Simulation summary

Formula  Space group  System  expt.  Functional  Remark  Formation energy [eV/atom]
ScB3O6  #5  -  -  MACE-MPA-0 (machine-learned potential)  -  -2.9
Na2Co3P2Cl2  #15  -  -  PET-OMat-S (machine-learned potential)  -  -0.5
BaFe2F8  #97  -  -  PBE+U  -  -2.9
SnC5  #156  -  -  r2SCAN  -  1.2
Sc4AlN5  #166  -  -  LDA  -  -2.1
Ge2BiSbSe5  #160  -  -  optB88-vdW  -  -0.3
CdSe  Fm-3m  started as rocksalt  CdSe (P63mc): formation enthalpy -144.8 kJ/mol  PBE+D3(BJ)  -  -0.5
Co2PdNi4  R-3m  -  -  PBE  doubtful  0.1
VMoC2  #123  -  -  PBE  -  -0.2
Ga3AlAs2Bi2  #8  -  -  LDA  doubtful: it includes the strain energy of another functional's geometry  -0.1
PtNiGeSi  #31  -  -  PBE  -  -0.5
delta′-dititanium nitride  -  -  Ti2N (P42/mnm): formation enthalpy -397.4 kJ/mol, or -1.373 eV/atom (handbook value quoted as experimental)  r2SCAN  doubtful: it includes the strain energy of another functional's geometry  -1.4
Tl4C2TeSe  #160  -  -  PET-OMAD-S (machine-learned potential)  -  0.8
Fe2Mn2O7  Fdd2  -  -  PBE+U  -  -1.6
SnGe3  #186  -  -  PBEsol  doubtful: it includes the strain energy of another functional's geometry  0.1
Hf2SnO6  P-3m1  -  -  PW91  doubtful: it includes the strain energy of another functional's geometry  -2.9